crystal  space group  system  observed  theory  cell volume per atom [Å3/atom]
NbTi3O8  P63mc  -  -  GFN1-xTB (tight binding)  10.2
Rh2S3  R-3c  at 1.5 GPa  Rh2S3 (Pbcn) at ambient pressure: volume 15.54 Å³/atom (diffraction)  MACE-MPA-0 (machine-learned potential)  16.7